When SiS2-type BeCl2 is calculated with LAK, the atomic volume is 22 Å³ per atom. Experimentally, BeCl2 (Ibam) has a volume of 22.58 Å³/atom (diffraction).
We ran PBE+D3 on CeCo3B2 [P6/mmm] and found that its atomic volume is 11 Å³ per atom. Experimentally, it has a volume of 11.23 Å³/atom (diffraction).
We ran vdW-DF3-opt2 on B2 IrAl and found that its atomic volume is 14 Å³ per atom.
When Y3Ga5O12 [Ia-3d] is calculated with GGA-PBE, the atomic volume is 12 Å³ per atom. In the lab, it shows a volume of 11.55 Å³/atom (diffraction).